Simulation summary

Crystal, Symmetry, System, Functional, V/N [Å3/atom], experiment
Co4GePt, #187, -, MACE-MPA-0 (machine-learned potential), 12.5, -
AgLiSb2F12, #166, at 2.5 GPa, DFT (PBE), 16.8, -
ilmenite CdTiO3, -, +2% biaxial strain in the (0001) plane, DFT (PBEsol), 12.0, unstrained CdTiO3 (R-3): volume = 11.85 Å³/atom (diffraction)
CdSn4S5, #139, -, MACE-MPA-0 (machine-learned potential), 25.9, -
spinel V3O4, -, -1.2% biaxial strain in the (001) plane, MS2, 11.0, -
NbWMo2S8, #25, at 3 GPa, GFN1-xTB (tight binding), 16.3, -
layered hexagonal AlN, #194, started as P63/mmc, PET-OMAD-S+D3(BJ) (machine-learned potential), 9.6, AlN (P63mc): volume = 10.43 Å³/atom (diffraction)
ordered PdGe0.5Si0.5, #4, -, PET-OMat-S (machine-learned potential), 15.5, -
Cu2CdZrSe4, I-42m, -, SevenNet-l3i5 (machine-learned potential), 25.4, -
Sr2HfPbO6, #225, -, MACE-MPA-0 (machine-learned potential), 14.9, -
TiSi2GeO8, #2, at 12 GPa, DFT (PBEsol), 8.5, -
VSnS4, #65, -, MACE-MPA-0 (machine-learned potential), 20.7, -
NbTi2MoN4, #123, at 4 GPa, DFT (PBEsol), 9.7, -
ordered Hf0.25Zr0.75O2, #121, -2% uniaxial strain along [110], DFT (PBEsol), 11.0, -
sinoite (Si2N2O), -, -1.2% biaxial strain in the (010) plane, PET-OMAD-S (machine-learned potential), 11.8, unstrained Si2N2O (Cmc21): volume = 11.70 Å³/atom (diffraction)
tetragonal WSi2, #139, -, optB88-vdW, 14.0, volume = 13.48 Å³/atom (diffraction)